LaYGaZn (F4̄3m); r2SCAN; formation energy -0.5 eV per atom
Ca₂SrZr₂O₇ (I4/mmm); MACE-MPA-0 (machine-learned potential); volume 15 Å³ per atom
Sc₆As₂PSe₃ (C2/m); HISS+SOC; electronic density of states near the Fermi level (within about 0.4 eV) 0.308 states/eV per atom
Eu₄SSe₂Te (Cmmm); PBEsol; polycrystalline P-wave velocity 3.680 km/s; transverse sound velocity vt of the polycrystalline aggregate 2.220 km/s; Debye temperature (elastic) 243.0 K
CsZnAs (P6₃/mmc); mBEEF; electron effective mass 0.06 mₑ
In₃AlAsSb₃ (Amm2); HSE12s; volume 32 Å³ per atom
Ag4Zn2InGa (Cmmm); HSE06; volume 17 Å³ per atom
CaAgSeCl (R3̄m); rVV10; computed band-gap energy 1.4 eV
AgCu2Al (P4/mmm); PBEsol; C13 134.3 GPa; C33 151.5 GPa; C44 90.74 GPa; Poisson's ratio (Voigt–Reuss–Hill average) 0.367; polycrystalline P-wave velocity 4.864 km/s; transverse sound velocity vt of the polycrystalline aggregate 2.231 km/s
Ti₂Ru₃Bi₂ (R3m), on the lattice of Ti2Ru3Sb2; HSE06 (remark: without LO-TO splitting); highest phonon wavenumber at q = 0 (without LO–TO splitting) 286 1/cm
CuSnBi (P6₃mc), at 4 GPa; HSE06 (remark: doubtful: it relaxed to a cell whose proportions differ from the given one's by over 8%; without LO-TO splitting); highest phonon wavenumber at q = 0 (without LO–TO splitting) 164 1/cm
ScInO (R-3m); SevenNet-0 (machine-learned potential) (remark: doubtful: it relaxed to a cell whose proportions differ from the given one's by over 8%); C11 52.55 GPa; C12 64.47 GPa; C13 11.61 GPa; C33 53.30 GPa; C44 -72.47 GPa
Rb₄Pd₂AsP₃ (Pm); PBEsol; volume 28 Å³ per atom
GaS (R3̄m), +0.75% shear strain between [11-20] and [0001]; LDA; lowest zone-center optical phonon frequency (negative if imaginary) 72.92 1/cm
SrAg₂GeS₄ (I222); HISS+SOC; computed band-gap energy 2.0 eV [expt.: SrAg2GeS4 (tetragonal Ag2BaGeS4 type, I-42m): band gap = 1.73 eV (powder, diffuse reflectance)]
CaB2S4 (Cccm); PBEsol; total (electronic + ionic) dielectric constant 9
Sr₂Au₂CoO₂S₂ (I4/mmm); optB88-vdW; volume 17 Å³ per atom
AgGaP₂S₆ (C2); PET-OMat-S+D3(BJ) (machine-learned potential); Voigt–Reuss–Hill shear modulus 14.39 GPa; isotropic Young's modulus in the Voigt–Reuss–Hill (VRH) scheme 37.40 GPa; Poisson's ratio (Voigt–Reuss–Hill average) 0.300
LaScP₂ (R3̄m); r2SCAN; formation energy -1.7 eV per atom
MgZrTiO₅ (Cmc2₁); HSE06+BSE; binding energy E_bind of the lowest momentum-direct exciton 1.008 eV; energy of the lowest optically active exciton 4.068 eV; RI at 589 nm (incl. excitons) 2.147
Ta₂MoN₃ (R32), +1% uniaxial strain along [0001]; PBEsol; electronic density of states near the Fermi level (within about 0.2 eV) 0.388 states/eV per atom; strain energy Es 2.209 meV atom⁻¹; stress along the uniaxial loading direction (positive for tension) 6.892 GPa
NaN3 (I4/mcm); PET-MAD-S 1.6 (machine-learned potential) (remark: without LO-TO splitting); highest phonon wavenumber at q = 0 (without LO–TO splitting) 2121 1/cm
Cs₃AgTe (P6₃/m), -0.5% uniaxial strain along [0001]; PBEsol; strain energy Es 0.119 meV atom⁻¹; stress along the uniaxial loading direction (positive for tension) -0.141 GPa
La2PdZnAs2O2 (P-4m2), +0.8% biaxial strain in the (110) plane; MACE-MPA-0 (machine-learned potential); lowest zone-center optical phonon frequency (negative if imaginary) 52.11 1/cm